delta′-niobium nitride by DFT (PBEsol) -> resistivity times mean free path, ρλ (mean over directions) 20.70 10⁻¹⁶ Ω m², resistivity times mean free path, ρλ (in the basal plane) 24.11 10⁻¹⁶ Ω m², resistivity times mean free path, ρλ (along c) 16.15 10⁻¹⁶ Ω m², Poisson's ratio (Hill average) 0.243, longitudinal speed of sound in a polycrystal 8.575 km/s, transverse speed of sound in a polycrystal 4.998 km/s; vs experiment: NbN (hexagonal epsilon-NbN, P63/mmc): Poisson's ratio = 0.272 (ceramic, 300 K, ultrasonic interferometry), longitudinal speed of sound = 8.77 km/s (ceramic, 300 K, ultrasonic interferometry), transverse speed of sound = 4.91 km/s (ceramic, 300 K, ultrasonic interferometry)
AsMo2N (P-6m2) by DFT (PBEsol) -> resistivity times mean free path, ρλ (mean over directions) 9.460 10⁻¹⁶ Ω m², resistivity times mean free path, ρλ (in the basal plane) 12.16 10⁻¹⁶ Ω m², resistivity times mean free path, ρλ (along c) 6.553 10⁻¹⁶ Ω m², Poisson's ratio (Hill average) 0.278, longitudinal speed of sound in a polycrystal 6.972 km/s, transverse speed of sound in a polycrystal 3.865 km/s
IrCu intermetallic (P-6m2) by DFT (PBEsol) -> resistivity times mean free path, ρλ (mean over directions) 6.413 10⁻¹⁶ Ω m², resistivity times mean free path, ρλ (in the basal plane) 5.922 10⁻¹⁶ Ω m², resistivity times mean free path, ρλ (along c) 7.689 10⁻¹⁶ Ω m², Poisson's ratio (Hill average) 0.336, longitudinal speed of sound in a polycrystal 4.945 km/s, transverse speed of sound in a polycrystal 2.458 km/s